DFT results

Formula, Space group, System, measured, Theory, Result
VNb2Hf2C5, No. 160, at 4.5 gigapascals, -, GGA-PBE, average DOS within approximately ±0.2 eV of the Fermi level 0.337 states/eV per atom
MgCu2-type Al2Sc, -, at 2.5 gigapascals, -, r²SCAN, average DOS within approximately ±0.2 eV of the Fermi level 0.555 states/eV per atom
NiMn3N, No. 123, +1% strain applied along the [110] axis, -, r²SCAN, magnetic moment per atom 1.95 μ_B/atom
Ni4PtMn5, No. 123, -, -, LDA, magnetic moment per atom 2.09 μ_B/atom
Zn2CdO3, No. 186, -, -, GGA-PBE, atomic volume 13.8 Å³/atom
Hf2InSc2N5, No. 166, at 12 gigapascals, -, GGA-PBEsol, calculated band-gap energy 0.00 eV
ZnHgSiSe2S2, No. 81, -, -, GGA-PBEsol, lattice constant a 5.303 Å; unit cell dimension c 11.33 Å; ρ 5.380 g/cm^3; mean nearest-neighbour distance 2.293 Å; shortest bond length from Se to its first coordination sphere 2.292 Å; longest center-to-vertex distance in the Se coordination polyhedron 2.636 Å
Mg2ZnO3, Immm, +1.5% biaxial strain in the (001) plane, -, GGA-PBE, conduction-band effective mass 0.29 mₑ
In4NP3, No. 160, -2% strain applied along the [1-100] axis, -, MACE-MPA-0+D3(BJ) (machine-learned potential), atomic volume 22.9 Å³/atom
MoRe, Cmmm, at 16 GPa, -, PET-OMat-S (machine-learned potential), atomic volume 14.7 Å³/atom
MoP, No. 194, -, MoP (P-6m2): volume 14.35 Å³/atom (diffraction), GGA-PBE, atomic volume 14.5 Å³/atom
YGa3, Pm-3m, -, -, r²SCAN, atomic volume 19.2 Å³/atom